First-principles data

DFT-PBEsol predicts that ScAlSi2 in P-3m1 has a volume per atom of 17 Å3/atom.
DFT-HSE06 predicts that CrBO4 in I-4 has a photon energy at which the absorption coefficient reaches 10 μm⁻¹ of 2.768 eV, a R at 589 nm of 13.93 %, a n(589 nm) of 2.191, an optical extinction coefficient at a wavelength of 589 nm of 0.000, a n(193 nm) of 2.487 and an optical extinction coefficient at a wavelength of 193 nm of 1.068.
DD-r²SCANH predicts that Lu2ScAlO6 in C2/m (+3% uniaxial strain along [010]) has a calculated band gap of 6.6 eV.
G0W0+BSE predicts that tetragonal CaTiO3 in I4/mcm (+2.4% uniaxial strain along [100]) has an exciton binding energy (lowest direct state) of 0.481 eV and a refractive index n at 589 nm with electron-hole interaction of 2.444. When unstrained CaTiO3 (perovskite, Pnma) is measured, the refractive index is 2.34 (natural mineral).
v2-sregTM predicts that NaBa2PtO6 in P4/mmm has a mean density of states in a window of roughly ±0.2 eV centred on E_F of 1.232 states/eV per atom.
DFT-HSE06 predicts that TiMoReSe6 in P3m1 (remark: doubtful) has a spin polarization P close to the Fermi level of 34.27 %.
DFT-r2SCAN gives TaRuFeAl in F-43m a conduction-band effective mass of 0.24 mₑ.
DFT-HSE06 gives K2TlNbO4 in I-42m a formation enthalpy of -2.0 eV per atom.
DFT-r2SCAN predicts that B20 manganese silicide has a volume per atom of 12 Å3/atom. Experimentally, it has a volume of 11.82 Å³/atom (diffraction).
DFT-r2SCAN gives HfZr2Pd4As4 in Pm a calculated band gap of 0.0 eV.
DFT-PBEsol gives WAlO4 in Cmmm a volume per atom of 10 Å3/atom. In the lab, WAlO4 (C2/m) shows a volume of 9.78 Å³/atom (diffraction).
PET-OMAD-S (machine-learned potential) predicts that ordered Ta0.5Nb0.5Rh3 in P4/mmm (ε_biax = -4.5% in the (001) plane) has a strain energy of 88.25 meV atom⁻¹ and a half-trace of the in-plane stress tensor (compression negative) of -24.35 GPa.
MACE-MPA-0 (machine-learned potential) predicts that Hg3Zn4S5Se2 in R3m has a volume per atom of 24 Å3/atom.
LDA (VWN) gives Pt5Mn in P4/mmm (remark: not the ground state) a mean density of states in a window of roughly ±0.2 eV centred on E_F of 1.431 states/eV per atom, a spin polarization P close to the Fermi level of 13.89 % and a max. atomic spin moment m_s of 3.501 μB.
DFT-r2SCAN gives NaAlAg2Cl6 in R3 (at a pressure of 6 GPa) (remark: doubtful) a hole effective mass m_h* harmonically averaged over directions of 4.238 mₑ.
DFT-PBEsol predicts that CsVSe2 in C2/c (ferromagnetic (110) planes stacked antiferromagnetically) has a theoretical density of 4.458 g/cm3 and a mean distance to the closest neighbouring atom of 2.676 Å.
Hartree-Fock gives ZrTiSnS6 in R-3 (100% unlike-species pairs, R-3 ordering) (remark: doubtful: the step to a band edge, which was taken from another method's bands, may not hold here) a calculated band gap of 7.8 eV.
DFT-PBEsol predicts that YCo2Sb2 in I4/mmm has a mean density of states in a window of roughly ±0.2 eV centred on E_F of 0.545 states/eV per atom, a spin polarization P close to the Fermi level of -19.51 %, a max. atomic spin moment m_s of 0.728 μB, a magnetocrystalline anisotropy K per atom (K > 0 for an easy axis) of 0.076 meV atom⁻¹, a volumetric magnetocrystalline anisotropy K_mc (positive for easy axis, negative for easy plane) of 0.646 MJ/m³ and a M_orb for the most magnetic atomic species of 0.060 μB.
rev-vdW-DF2 predicts that NbPt2Se3Te3 in P3m1 has a volume per atom of 24 Å3/atom.
DFT-HSE06 gives WMoO6 in R3m (-1% biaxial strain in the (0001) plane) a lattice constant a of 5.335 Å, a unit cell dimension c of 13.47 Å, a theoretical density of 5.637 g/cm3, a mean distance to the closest neighbouring atom of 1.762 Å, a shortest Mo–neighbor distance in the first coordination shell of 1.752 Å and a maximum first-shell bond length around molybdenum of 1.752 Å.
DFT-HSE06 predicts that Y4SnSbS2 in P2/m has a mean density of states in a window of roughly ±0.2 eV centred on E_F of 0.272 states/eV per atom, a G_VRH of 43.35 GPa, a Young's modulus (Voigt–Reuss–Hill average) of 107.9 GPa, a ν_H of 0.245, a speed of sound (longitudinal, polycrystalline) of 4.875 km s⁻¹ and a polycrystalline shear wave velocity of 2.833 km s⁻¹.
MACE-MPA-0 (machine-learned potential) predicts that MnFeCo4Ga2 in R3m (75% unlike-species pairs, R3m ordering) has a G_VRH of 89.55 GPa, a Young's modulus (Voigt–Reuss–Hill average) of 230.7 GPa, an ω_max(Γ) of the simulation cell of 252.7 cm-1, a total energy with respect to the R-3m configuration with 100% unlike-atom pairs of 31.10 meV atom⁻¹, a ν_H of 0.288 and a speed of sound (longitudinal, polycrystalline) of 5.952 km s⁻¹.
DFT-r2SCAN gives AuSi4Sb2 in C2/m a volume per atom of 22 Å3/atom.
mBEEF gives LaGa2 in Fd-3m a mean density of states in a window of roughly ±0.2 eV centred on E_F of 0.535 states/eV per atom.